Simulation summary

Nb<sub>5</sub>Ge<sub>3</sub> (space group I4/mcm)
functional: r2SCAN
magnetic moment: 0.0 μB per atom

C15 HfCo<sub>2</sub> (space group Fd-3m)
functional: HSEsol
volume: 14 Å³ per atom
observed: volume = 13.68 Å³/atom (diffraction)

alpha-cesium lead chloride
functional: r2SCAN
lattice constant a: 5.674 Å
observed: a = 5.605 Å (cubic)

L10 PtHg
functional: r2SCAN
formation energy: 0.0 eV per atom

YCu<sub>2</sub> (space group Imma)
functional: PBE+D3
bulk modulus: 93 GPa

corundum-type vanadium sesquioxide (space group R-3c)
functional: optB86b-vdW
volume: 10 Å³ per atom
observed: volume = 9.88 Å³/atom (diffraction)

trirutile zinc tantalate
functional: PBE0
static dielectric constant: 39
observed: ZnTa2O6 (Pbcn): static permittivity = 37.6 (ceramic, microwave frequency)

pyrite-type NiSe2 (space group Pa-3)
functional: rev-vdW-DF2
spin moment of Ni: 0.00 μB